DFT results

crystal, symmetry, case, experiment, theory, remark, result
CuPdHf4, P4/mmm, "neutral Pd-on-Cu antisite defect (PdCu), supercell of 54 atoms", -, r2SCAN, -, average outward relaxation of the first-neighbor shell around the defect 0.009 Å; maximum host-atom displacement 0.028 Å
Al4CuIrSc2, Pm, -, -, r2SCAN, -, electronic density of states near the Fermi level (within about 0.4 eV) 0.400 states/eV per atom
RbCdBiBr5Cl, P1, -, -, PBEsol, -, alloy formation enthalpy from the P312 parent compounds RbCdBiBr6 and RbCdBiCl6 -0.290 meV/atom
WPd12, Im-3, -, -, vdW-DF3-opt2, -, calculated band gap Eg 0.00 eV
tetradymite (Bi2Te2S), -, "Bi-site Sb (SbBi), 1 out of 14", "undoped Bi2Te2S (R-3m): band gap 0.22 eV (polycrystal, from the Seebeck coefficient against temperature)", HSE06+D3, -, calculated largest energy gap near the Fermi level 0.834 eV; calculated energy gap between occupied and unoccupied states 0.834 eV
Ni8Mo, I4/mmm, -, -, EAM (force field), -, frequency of the lowest Γ-point optical mode (negative values denote imaginary frequencies) 157.2 cm-1
Fe3O4, Amm2, -, "Fe3O4 (Fd-3m): ordered moment 3.6 μB (single crystal, for Fe, 298 K, B (octahedral) site, possibly 1.2% Ti, room temperature uncertain)", HSE06, -, highest spin moment of any atom 3.974 μ_B
SnPt4, I4/m, -, -, vdW-DF2, -, electronic density of states near the Fermi level (within about 0.2 eV) 0.727 states/eV per atom
FeCr3Nb2, R-3m, "Nb-site Ti (TiNb), 1 out of 8", -, TM, doubtful: it includes the strain energy of another functional's geometry, substitution energy E_sub -0.21 eV
TlAsTe2, R3m, "neutral As-on-Te antisite defect (AsTe) (site 1 of 2), pure-element reservoirs, 28-atom supercell", -, r2SCAN, -, E_form 0.76 eV
Pd3Sn2S2, I213, "N substituting for S, 1 in 8", -, BEEF-vdW, -, electronic density of states near the Fermi level (within about 0.4 eV) 0.355 states/eV per atom
RhNi2Te6, P-31m, "(10-10) surface, 5.8 Å film", -, HSE06, -, vacuum work function 5.31 eV
AlGaSSe2, Cc, "neutral Se-site vacancy (VSe) (next to 2 Al and 1 Ga), supercell of 30 atoms", -, HSE06, -, calculated largest energy gap near the Fermi level 2.875 eV; calculated energy gap between occupied and unoccupied states 2.875 eV
AuCu3-type Tl3Y, Pm-3m, "neutral Y-site vacancy (VY), supercell of 32 atoms", -, r2SCAN, -, average outward relaxation of the first-neighbor shell around the defect -0.084 Å; maximum host-atom displacement 0.084 Å
Hg3ZnSe4, I-42m, "Al substituting for Hg (site 2 of 2), 1 in 12", -, r2SCAN, -, substitution energy E_sub -1.17 eV
L12 Fe3Pt, Pm-3m, "Re substituting for Fe, 1 in 24", -, PBEsol, doubtful, electronic density of states near the Fermi level (within about 0.4 eV) 1.234 states/eV per atom; DOS spin polarization near EF -17.34 %; net spin magnetization integrated over the cell 57.11 μ_B; highest spin moment of any atom 2.622 μ_B